DFT results

According to PBE+D3(BJ), a sheet of SbGaSe2Te [R3m] (2 layers) has a cleavage energy of 0.49 J/m².

According to PBE+D3(BJ), a Si atom occupying an Al lattice site (site 4 of 4) in Al4TeSe2S [P3m1] (under +0.75% of biaxial strain in the (0001) plane (on the ordered crystal's own axes), 1 in 16) has a lattice constant a of 3.799 Å, a lattice constant c of 16.13 Å, a mean distance from the doped site to its 4 nearest neighbours of 2.433 Å and a change in volume per atom of -0.616 %.

At the PBEsol+D3(BJ)-ATM level, a nanosheet of TlGaTeS [R3m] (2 layers) shows a work function of 4.44 eV.

At the PBEsol level, a neutral Ge-on-S antisite in GeSSe [C2] (36-atom cell) shows a mean outward shift of the defect site's first shell of neighbours of -0.203 Å and a largest shift of a host atom of 0.588 Å.

At the optB86b-vdW level, the (010) face of BaNCSCl [P21/m] (9.1 Å film) (remark: doubtful: it includes the strain energy of another functional's geometry) shows a surface energy of 0.42 J/m².

According to PBE, Ta substituting for W in TiWCN [P3m1] (11.1% Ta) has a lattice constant a of 2.925 Å, a lattice constant c of 5.610 Å, a mean distance from the doped site to its 6 nearest neighbours of 2.203 Å and a change in volume per atom of 0.538 %.

According to PBEsol, an Al atom occupying a Ge lattice site (site 2 of 2) in a sheet of GeAsSe (1 in 8) has a lattice constant a of 5.063 Å, a lattice constant b of 10.11 Å, a height between the outermost atoms of 3.591 Å, a mean distance from the doped site to its 4 nearest neighbours of 2.444 Å and a change in area per atom of -0.118 %.

According to PBEsol, the (100) face of SrCaTi2O6 [I-42m] (10.8 Å film) has an ionization energy of 6.32 eV.

According to r2SCAN, Pt2Si [P-62m] (remark: doubtful: it includes the strain energy of another functional's geometry) has a formation energy of -0.64 eV per atom. In the lab, Pt2Si (I4/mmm) shows a formation enthalpy of -213.4 kJ/mol.

According to PET-OMAD-S (machine-learned potential), AuAl [P21/m] has a formation energy of -0.42 eV per atom. Experiment gives AuAl (phase not stated) a formation enthalpy of -18.5 kcal/mol (298 K).

At the vdW-DF-C09 level, W5Mo2 [I4/mmm] shows a density of states within about 0.4 eV of the Fermi level of 0.528 states/eV per atom.

According to SevenNet-l3i5 (machine-learned potential), the (100) face of YTaO4 (yttrium tantalate) [I-4m2] (8.0 Å film) has a surface energy of 0.60 J/m².

At the AM05 level, a Cl atom occupying a S lattice site (site 6 of 6) in LiScS2 [P3m1] (1 in 18) (remark: doubtful: the moment doesn't fit the electron count, so bands are partly filled on this k-mesh) shows a net spin moment of the cell of 0.545 μB and a largest spin moment on one atom of 0.165 μB.

At the PBEsol level, the (110) surface of CrFeCoZn [F-43m] (4.1 Å film) (remark: doubtful) shows a density of states within about 0.2 eV of the Fermi level of 1.207 states/eV per atom.

At the PBE level, ScGeSbTe4 [Cm] (remark: doubtful) shows a density of states within about 0.4 eV of the Fermi level of 0.121 states/eV per atom.

At the PBEsol level, the (11-20) surface of In2NAs [P3m1] (7.7 Å film) shows a mean distance to the nearest neighbour of 2.236 Å, a distance between the film's outermost nuclei of 7.173 Å and a shortest distance between two atoms of 2.071 Å.

According to r2SCAN, Mg4P2Se [P4/mmm] has a density of states within about 0.4 eV of the Fermi level of 0.353 states/eV per atom.

At the AM05 level, the (11-20) face of ordered Mg0.5Cd0.5Se [P3m1] (6.5 Å film) (remark: doubtful: it includes the strain energy of another functional's geometry) shows a surface energy of 0.38 J/m².

At the PBEsol level, Mn3Sn [P63/mmc] shows a density of states within about 0.4 eV of the Fermi level of 1.091 states/eV per atom, a spin polarisation near the Fermi level of 27.50 % and a largest spin moment on one atom of 1.657 μB. Experiment gives it an ordered moment of 3 μB (for Mn, by neutron diffraction).

At the LDA level, the (001) face of perovskite YTiO3 (10.4 Å film) shows a surface energy of 1.55 J/m².

At the PBE level, a film, in (110) orientation, of FeRh (iron rhodium) (about 10 Å thick, with Al for the outermost Fe) shows a magnetic moment of 1.29 μB per atom.

According to PBE, SrRuO3 (SRO) [Cmcm] has a volume of 12.3 Å³ per atom. Measurements on SrRuO3 (Pnma) find a volume of 12.08 Å³/atom (diffraction).

At the LDA level, Au2AgSn [P-6m2] shows a formation energy of 0.00 eV per atom.

According to PBE, MgPb4SnSe6 [P2/m] has a formation energy of -0.63 eV per atom.